K2Pt(NO2)4Cl2 (P21/c): calculated and measured properties

Volume. Measurements give 17.03 Å³/atom (diffraction). Calculations give 16.84 Å³/atom with DFT (r2SCAN).